Simulation summary

Crystal & Space group & System & experiment & Functional & Remark & Result \\
\hline
Ca7La & P-6m2 & -3% biaxial strain in the (0001) plane & - & r2SCAN meta-GGA & - & lattice constant a 7.607 Å; c 6.449 Å; calculated density 2.155 g/cm^3; average distance from each atom to its closest neighbor 3.786 Å; shortest bond length from La to its first coordination sphere 3.803 Å; first-shell La bond distance (max.) 3.887 Å \\
HfTi$_{2}$Sr$_{3}$O$_{9}$ & P4/mmm & +1.5% biaxial strain parallel to (001) & - & DFT (PBE) & - & strain energy per atom 5.944 meV/atom; mean in-plane stress σ$_{∥}$ (positive = tensile) 5.016 GPa \\
Sb4SeTe5 & Cm & at 8 GPa & - & r²SCAN0 & - & calculated E$_{gap}$ 0.0 eV \\
Hf$_{2}$SrPbO$_{6}$ & Fm-3m & - & - & SevenNet-l3i5+D3(BJ) (machine-learned potential) & - & formation energy from the elements -3.0 eV/atom \\
Fe3Cu3Sn2 & P-6m2 & - & - & MACE-MPA-0 (machine-learned potential) & - & lowest zone-center optical phonon frequency (negative if imaginary) 83.76 cm^-1 \\
cubic double perovskite WNiSr$_{2}$O$_{6}$ & - & external pressure of 2 GPa & - & r2SCAN meta-GGA & doubtful & harmonic average of the effective mass of holes over crystal directions 0.671 mₑ \\
SbAlAs2 & P3m1 & - & - & PET-OMat-S (machine-learned potential) & - & lowest zone-center optical phonon frequency (negative if imaginary) 62.87 cm^-1 \\
ordered InSe$_{0.5}$S$_{0.5}$ & - & 2D sheet & - & WC & - & formation energy from the elements -0.4 eV/atom \\
Al$_{3}$GaIn$_{2}$P$_{6}$ & Cm & - & - & DFT (PBE) & - & electron effective mass m* 0.18 mₑ \\
ZrCl$_{4}$ & P2/c & -4.5% uniaxial strain parallel to [010] & - & r2SCAN meta-GGA & doubtful & harmonic average of the effective mass of holes over crystal directions 1.697 mₑ \\
Al$_{2}$GaScO$_{6}$ & R3 & - & - & DFT (PBE) & - & calculated lowest direct bandgap 4.739 eV \\
ZnCoAsBr & R3m & - & - & DFT (PBEsol) & - & D(E) averaged from about 0.2 eV below to about 0.2 eV above E$_{F}$ 0.355 states/eV per atom; average v$_{F}$ 3.577 10⁵ m/s \\
ordered Sn$_{0.5}$Ge$_{0.5}$ & Pmna & +1% biaxial strain parallel to (001) & - & r2SCAN meta-GGA & - & lattice constant a 4.358 Å; unit-cell parameter b 8.806 Å; c 6.046 Å; calculated density 5.478 g/cm^3; average distance from each atom to its closest neighbor 2.578 Å; shortest bond length from Sn to its first coordination sphere 2.664 Å \\
TeO$_{2}$ & P4$_{3}$2$_{1}$2 & -0.8% biaxial strain parallel to (001) & unstrained TeO2 (P41212): refractive index 2.26 (at 633 nm); unstrained TeO2 (alpha, tetragonal paratellurite, P41212): electronic permittivity 5.38 (single crystal, along c, 300 K, FT-IR reflectance); unstrained TeO2 (paratellurite, P41212): size of the birefringence 0.16 (single crystal, at 589 nm) & DFT (PBE) & - & lowest zone-center optical phonon frequency (negative if imaginary) 56.84 cm^-1; average electronic part of the relative permittivity 5.650; long-wavelength index of refraction (isotropic average) 2.377; birefringence Δn (n$_{e}$ − n$_{o}$) 0.159 \\
Pb$_{3}$SnTeSe$_{3}$ & Cm & - & - & MACE-MPA-0 (machine-learned potential) & - & formation energy from the elements -0.5 eV/atom \\
AlB3N4 & P-43m & +4.5% uniaxial strain along [111], other dimensions held & - & PBEsol+D3(BJ) & - & calculated lowest direct bandgap 3.266 eV \\